BC₂N (P222₁), uniaxial ε_[001] = +2%, ε⊥ = 0
functional: HSE06@PBE
calculated band gap: 3.52 eV
experiment: unstrained BC2N (phase not stated): band gap = 2.0 eV

B1 strontium telluride
functional: LDA
calculated direct gap Eg,dir: 2.177 eV
experiment: smallest direct gap = 3.6 eV (optical spectroscopy)

PbGe3 (P3m1)
functional: PBE
average volume per atom: 28.7 Å³/atom

PdPb₂ (I4/mcm), +0.5% biaxial strain parallel to (001)
functional: PBE
average volume per atom: 24.8 Å³/atom
experiment: unstrained PdPb2 (I4/mcm): volume = 22.95 Å³/atom (diffraction)

Al2ZrO5 (Cmcm), +2% biaxial strain in the (001) plane
functional: HSE03
calculated band gap: 6.11 eV

Y2InN3 (Immm)
functional: PET-OMAD-S (machine-learned potential)
average volume per atom: 13.7 Å³/atom

Hf₆CN₅ (C2/m), ε_[100] = +1.6%, uniaxial
functional: r²SCAN
average volume per atom: 11.8 Å³/atom

BaTiO3 (Amm2), +2% biaxial strain in the (100) plane, other dimensions held
functional: PBEsol
average nearest-neighbor distance ⟨dNN⟩: 2.062 Å
minimum first-shell coordination distance d_min of O: 1.846 Å
largest O–ligand distance in the first coordination shell: 1.994 Å

In₂AlP₃ (I4̄m2)
functional: PBE0@PBE
calculated direct gap Eg,dir: 2.756 eV

GaAlAs2 (Pmc21)
functional: PBEsol
average volume per atom: 22.8 Å³/atom

vanadium diselenide, sheet
functional: HSE06
calculated band gap: 0.96 eV

bcc Fe (Im-3m)
functional: LDA
density of states within about 0.2 eV of the Fermi energy: 1.016 states/eV per atom
average Fermi velocity: 4.110 10⁵ m/s
spin polarization near the Fermi level: 38.09 %
largest on-site spin moment: 2.053 Bohr magnetons
experiment: ordered moment = 2.2 μB (for Fe, polarized neutron diffraction)